First-principles data

Crystal	Space group	Case	expt.	Theory	Remark	Result
PtPdCo2	C2/m, No. 12	-	-	WC	-	average DOS within approximately ±0.2 eV of the Fermi level 1.052 states/eV per atom; mean carrier speed at the Fermi energy 3.249 10⁵ m/s; spin polarization ratio near the Fermi energy -68.83 %; largest single-site spin moment (m_max) 1.953 μB
CdMnSe2	P3m1	-	-	HSE06	-	largest single-site spin moment (m_max) 4.530 μB
MoRu2IrO8	Pmmm	-	-	SCAN	doubtful: it includes the strain energy of another functional's geometry	formation enthalpy -1.40 eV/atom
HfSTe	-	sheet	-	PBEsol	-	frequency of the lowest Γ-point optical mode (negative values denote imaginary frequencies) 73.65 cm⁻¹
antifluorite magnesium plumbide	-	-	volume 26.38 Å³/atom (293 K, diffraction)	r2SCAN	-	atomic volume 26.5 Å^3/atom
Mo4AlS8	F-43m	-0.75% biaxial strain in the (001) plane	-	PBE	-	magnetization M 0.00 Bohr magnetons per atom
chromium trioxide	Ama2, No. 40	+1.6% biaxial strain parallel to (010)	-	PBE+D3(BJ)	doubtful	conduction-band effective mass 6.71 mₑ
PtNiGe	P6_3/mmc, No. 194	-	-	PBE+SOC	-	average DOS within approximately ±0.2 eV of the Fermi level 0.602 states/eV per atom